Calculated properties

| formula | symmetry | case | lab value | theory | remark | result |
|---|---|---|---|---|---|---|
| CrB-type VB | Cmcm, no. 63 | (001) surface plane, thickness t = 8.9 Å | - | LDA | - | electronic density of states near the Fermi level (within about 0.2 eV) 0.472 states/eV per atom |
| wurtzite CdSe | P63mc, no. 186 | - | formation enthalpy = -0.7504 eV/atom (hexagonal, 298 K) | MACE-MPA-0 (machine-learned potential) | - | heat of formation -0.6 eV per atom |
| monoclinic NbYO4 | P2/c, no. 13 | neutral niobium monovacancy, supercell of 24 atoms | undoped NbYO4 (C2/c): optical gap = 4.3 eV (luminescence excitation spectrum) | SCAN | - | calculated maximum gap around the Fermi energy 1.749 eV; calculated ε(lowest unoccupied) − ε(highest occupied) 0.000 eV |
| trigonal SnZrS4 | P-3m1, no. 164 | neutral sulfur monovacancy (next to 3 Zr), supercell of 24 atoms | - | r2SCAN+rVV10 | doubtful: the moment doesn't fit the electron count, so bands are partly filled on this k-mesh | cell spin magnetic moment 1.125 μ_B; largest atomic spin magnetic moment 0.131 μ_B |
| cotunnite-type CaH2 | Pnma | (010) surface, 3.5 Å film | - | HSE06@PBE | - | calculated direct band gap 5.035 eV |
| hexagonal MoN | P63/mmc, no. 194 | sulfur atom occupying a nitrogen lattice site, 1 out of 16 | - | r2SCAN | - | substitution energy E_sub 2.0 eV |
| rhombohedral Ni2Co2WSi7 | R3m, no. 160 | - | - | LDA | - | electronic density of states near the Fermi level (within about 0.4 eV) 0.336 states/eV per atom |
| monoclinic IrRu | C2/m, no. 12 | (100) surface plane, thickness t = 4.4 Å | - | PBEsol | - | electronic density of states near the Fermi level (within about 0.2 eV) 1.488 states/eV per atom |
| Mg4S2TeSe | Pm | - | - | HSE06 | - | calculated bandgap 2.7 eV |
| rock-salt ZrN | Fm-3m | (001) surface, 9.1 Å film | ZrN (Fm-3m): work function = 3.9 eV | r2SCAN | - | work function 1.9 eV |
| monoclinic HfSe2 | P21/c, no. 14 | (001) surface plane, thickness t = 6.5 Å | - | PBE | - | IP 6.1 eV |
| baddeleyite-type NbNO | P21/c, no. 14 | (010) surface plane, thickness t = 5.0 Å | - | PBEsol | - | IP 3.2 eV |
| orthorhombic BaCO3 | Pnma, no. 62 | (001) surface plane, thickness t = 4.4 Å | - | PBE+D3 | - | CBM depth below vacuum 0.8 eV |
| monoclinic TiBr3Cl | C2, no. 5 | - | - | PBE+D3(BJ) | - | heat of formation -1.5 eV per atom |
| orthorhombic GeSi3 | Fmm2, no. 42 | (100) surface plane, 5.8 Å thick hydrogen-passivated film | - | PBE | doubtful: it includes the strain energy of another functional's geometry | excess energy per unit surface area vs. the bulk and free H2 molecules 0.204 J m-2 |
| rhombohedral ZnScInO4 | R3m, no. 160 | (11-20) surface plane, thickness t = 5.1 Å | - | PBEsol | - | mean NN distance 1.959 Å; film thickness measured between the outermost atomic centers 3.514 Å; minimum interatomic distance 1.880 Å |
| orthorhombic Al2GaInSc2N6 | Amm2, no. 38 | - | - | PBE | - | heat of formation -0.9 eV per atom |
| orthorhombic W2Ta | Fmmm, no. 69 | (001) surface plane, thickness t = 6.7 Å | - | PBE | doubtful: it includes the strain energy of another functional's geometry | surface energy 3.2 J m-2 |
| D019 MoRh3 | P63/mmc | - | - | PBE | - | electronic density of states near the Fermi level (within about 0.4 eV) 0.844 states/eV per atom |
| cubic AuSb2 | Pa-3, no. 205 | germanium atom occupying an antimony lattice site, 1 out of 16 | - | r2SCAN | doubtful: it includes the strain energy of another functional's geometry | substitution energy E_sub 0.3 eV |
| orthorhombic SrBaTe4O12 | Amm2, no. 38 | - | - | HSE06 | - | calculated bandgap 3.2 eV |
| tetragonal Zn2Na2AsSb | P4mm, no. 99 | neutral sodium self-interstitial, 24-atom supercell, referenced to the pure elements | - | PBE | doubtful: it includes the strain energy of another functional's geometry | formation enthalpy 1.6 eV |
| rhombohedral Al2Ga3As5 | R3m, no. 160 | (11-20) surface plane, thickness t = 8.1 Å | - | vdW-DF-C09 | - | IP 5.1 eV |
| lautite (CuAsS) | - | (010) surface plane, thickness t = 7.7 Å | - | PBE | - | mean NN distance 2.264 Å; film thickness measured between the outermost atomic centers 6.030 Å; minimum interatomic distance 2.237 Å |
| O3-type CrNaS2 | - | - | - | PBEsol | - | calculated maximum gap around the Fermi energy 0.887 eV; calculated ε(lowest unoccupied) − ε(highest occupied) 0.887 eV |
| cubic Ga3AlSb4 | P-43m, no. 215 | - | - | PBE | - | volume 30 Å³ per atom |
| rhombohedral Ga2TeSe | R3m, no. 160 | 2D sheet, 2L | - | PBE+D3(BJ) | doubtful | IP 4.8 eV |
| MnP-type NiSi | - | (100) surface plane, thickness t = 5.0 Å | bulk NiSi (Pnma): band gap = 0 eV (a metal, no gap) | PBEsol | - | calculated bandgap 0.0 eV |
| orthorhombic SiSn | Pmma, no. 51 | (001) surface plane, 6.1 Å thick hydrogen-passivated film | - | PBE | - | CBM depth below vacuum 4.0 eV |
| rock salt RbBr | Fm-3m, no. 225 | (110) surface plane, thickness t = 9.7 Å | - | LDA | - | surface energy 0.3 J m-2 |
| C49 TiSi2 | - | (001) surface plane, thickness t = 3.6 Å | - | SevenNet-l3i5 (machine-learned potential) | - | surface energy 1.8 J m-2 |
| monoclinic Ga6TeSe3S2 | Cm, no. 8 | - | - | PBE+D3(BJ) | - | CBM effective mass 0.14 m_0 |